monoclinic FNbO₄Se (P2₁/m) by r2SCAN+rVV10 => mean atomic volume 14.5 Å^3/atom
tetragonal aluminum sulfide (I4₁/amd) by r²SCAN => mean atomic volume 18.6 Å^3/atom
trigonal Au₂InSi₃Sn₂ (P3m1) by r²SCAN => mean atomic volume 23.0 Å^3/atom
ZnRh2SiS6 (I41/amd) by r2SCAN+rVV10 => mean atomic volume 17.9 Å^3/atom
monoclinic Cr₃FeLi₁₂O₂₀Ti₄ (Pm) by r2SCAN+U => mean atomic volume 8.9 Å^3/atom
monoclinic Cu₅InO₄ (C2/c) by r²SCAN => mean atomic volume 12.3 Å^3/atom
monoclinic B₄Sb₃Zn (P2) by r2SCAN+rVV10 => mean atomic volume 17.4 Å^3/atom
orthorhombic Na₄SSe₄W (Pna2₁) by r²SCAN => mean atomic volume 27.4 Å^3/atom
monoclinic F₇SiV (C2/c) by r2SCAN+U => mean atomic volume 12.6 Å^3/atom
hexagonal Co₃GaSi₂Zr₃ (P6̄2m) by r²SCAN => mean atomic volume 15.3 Å^3/atom
rhombohedral Fe₆Ti₂W₅ (R3̄m) by r²SCAN => mean atomic volume 13.8 Å^3/atom
monoclinic OsSe₆ (P2₁/c) by r2SCAN+rVV10 => mean atomic volume 24.3 Å^3/atom
rhombohedral silicon sesquioxide (R3̄c) by r²SCAN => mean atomic volume 15.3 Å^3/atom
monoclinic boron oxyfluoride (Cc) by r2SCAN+rVV10 => mean atomic volume 11.0 Å^3/atom
monoclinic Hf₂N₄Ti (C2/m) by r²SCAN => mean atomic volume 11.1 Å^3/atom
orthorhombic B₂HfRu (Pnma) by r²SCAN => mean atomic volume 11.2 Å^3/atom
monoclinic CrSi₃ (C2/m) by r²SCAN => mean atomic volume 14.3 Å^3/atom
orthorhombic HfO₆Sn₂ (Pbcn) by r2SCAN+rVV10 => mean atomic volume 11.9 Å^3/atom
tetragonal CuNiW₂ (I4/mmm) by r²SCAN => mean atomic volume 13.4 Å^3/atom
Bi2SnS5 (C2/m) by r2SCAN+rVV10 => mean atomic volume 24.2 Å^3/atom
hexagonal Ba₃MoS₆ (P6₃/mmc) by r²SCAN => mean atomic volume 30.5 Å^3/atom
monoclinic Ag₃O₄PdY (C2/c) by r²SCAN => mean atomic volume 13.8 Å^3/atom
NbFe4Al7 (P4/mmm) by r²SCAN => mean atomic volume 13.7 Å^3/atom
FeOCl (Pca21) by r2SCAN+U+rVV10 => mean atomic volume 20.0 Å^3/atom; vs expt.: FeOCl (Pmmn): volume 16.47 Å³/atom (diffraction)
tetragonal tritin tetroxide (P4₂/mbc) by r2SCAN+rVV10 => mean atomic volume 16.4 Å^3/atom
hexagonal BaCaGe (P6₃/mmc) by r²SCAN => mean atomic volume 33.5 Å^3/atom
monoclinic In₂O₆W (C2/c), non-spin-polarized by r²SCAN => mean atomic volume 12.4 Å^3/atom
orthorhombic N₇Zr₆ (Cmcm) by r²SCAN => mean atomic volume 12.2 Å^3/atom
trigonal Al₆Fe₂LiPd₃ (P3̄m1) by r²SCAN => mean atomic volume 13.5 Å^3/atom
trigonal beryllium molybdate (P3̄), non-spin-polarized by r2SCAN+rVV10 => mean atomic volume 16.4 Å^3/atom
Ag3RhHfO5 (C2/m) by r²SCAN => mean atomic volume 14.7 Å^3/atom
FeB-type zirconium monogermanide by r²SCAN => mean atomic volume 18.8 Å^3/atom